PBEsol+D3(BJ) run on Cu₂S (dicopper sulfide) (Fm3̄m) finished: volume = 13 Å³ per atom [measured: Cu2S (P43212): volume = 15.02 Å³/atom (diffraction)]
DFT-PBEsol run on AuAg2Sn (P-6m2) finished: volume = 21 Å³ per atom
DFT-PBEsol run on MgCuSe2 (Pmn21) finished: volume = 23 Å³ per atom
PET-MAD-S 1.6 (machine-learned potential) run on Zr₃HfO₈ (P4̄m2), -3% uniaxial strain parallel to [110] finished: volume = 11 Å³ per atom
r2SCAN+rVV10 run on PAsO4 (Pnma), -1.6% biaxial strain in the (001) plane finished: volume = 12 Å³ per atom [measured: unstrained PAsO4 (Pnma): volume = 12.71 Å³/atom (diffraction)]
DFT-PBE run on Hf₂Si₃Ge₅ (R3m) finished: volume = 24 Å³ per atom
DFT-PBEsol run on Nb₂BiGe₂Sb (P4mm), (100) in-plane biaxial strain of +0.8% finished: volume = 19 Å³ per atom
vdW-DF-cx run on spinel cadmium thiochromite (Fd3̄m), (001)-layered antiferromagnetic order finished: volume = 19 Å³ per atom [measured: CdCr2S4 (Fd-3m): volume = 19.05 Å³/atom (diffraction)]
AM05 run on NbN (Fm-3m) finished: volume = 11 Å³ per atom [measured: volume = 10.57 Å³/atom (diffraction)]
DFT-PBEsol run on Pt2Mo-type Ni₂Mo (Immm), (001) in-plane biaxial strain of -1% finished: volume = 12 Å³ per atom
SevenNet-l3i5 (machine-learned potential) run on CuMg₂ (P6₂22) finished: volume = 18 Å³ per atom [measured: CuMg2 (Fddd): volume = 18.22 Å³/atom (diffraction)]
DFT-PBE run on NbHf₂Sc (Pmm2), (001) in-plane biaxial strain of -3% finished: volume = 21 Å³ per atom
PBE+U run on Os₄EuB₄ (P4₂/n) finished: volume = 13 Å³ per atom
PET-OMat-S+D3(BJ) (machine-learned potential) run on AlGa₄PAs₄ (Cm) finished: volume = 22 Å³ per atom
DFT-PBE run on PbTiBa₂O₆ (Amm2) finished: volume = 15 Å³ per atom
DFT (LDA) run on Zn₈S₇Se (Fmm2) finished: volume = 18 Å³ per atom
DFT-PBE run on rhombohedral KNbO3 (R3m), -0.5% uniaxial strain along [11-20] finished: volume = 13 Å³ per atom [measured: unstrained KNbO3 (P4mm): volume = 12.98 Å³/atom (diffraction)]
DFT-PBE run on Al₉MoTaTi (Fmm2) finished: volume = 16 Å³ per atom
DFT-PBEsol run on ZrSiC2 (P63mc), -3% biaxial strain in the (0001) plane finished: volume = 13 Å³ per atom
PBE+D3(BJ) run on WMoS₄ (P6̄m2) finished: volume = 17 Å³ per atom
DFT-r2SCAN run on Ti₃ZrSi₄ (Cmc2₁) finished: volume = 16 Å³ per atom
DFT-PBE run on IrWO₄ (Pmmm), -1% uniaxial strain parallel to [100] finished: volume = 11 Å³ per atom
DFT-PBE run on ZrHf₃O₈ (P4̄m2), +1.5% uniaxial strain parallel to [100] finished: volume = 11 Å³ per atom
PET-MAD-S 1.6 (machine-learned potential) run on WReO6 (P4/mmm), +1.5% biaxial strain in the (110) plane finished: volume = 14 Å³ per atom
DFT (LDA) run on TaMoTe₄ (P6̄m2) finished: volume = 24 Å³ per atom
SCAN run on rock-salt KBr (Fm-3m) finished: volume = 35 Å³ per atom [measured: volume = 35.69 Å³/atom (diffraction)]
DFT-PBEsol run on Sn₂PbSSe₂ (P3̄m1), (112̄0) in-plane biaxial strain of -3.6% finished: volume = 25 Å³ per atom
MACE-MPA-0 (machine-learned potential) run on Ti₃SiGe₄ (P4̄3m) finished: volume = 26 Å³ per atom
PBE+D3(BJ) run on WNbS₂Se₂ (Pm), -0.75% uniaxial strain parallel to [010] finished: volume = 19 Å³ per atom
CHGNet 0.3.0+D3(BJ) (machine-learned potential) run on PtHfS₄ (P2/m) (remark: doubtful: it relaxed to a cell whose proportions differ from the given one's by over 8%) finished: volume = 19 Å³ per atom
PET-MAD-S 1.6 (machine-learned potential) run on Hf₂BiKO₆ (Fm3̄m) finished: volume = 14 Å³ per atom
BLYP run on Ba2SiGeF12 (C2/m) finished: volume = 15 Å³ per atom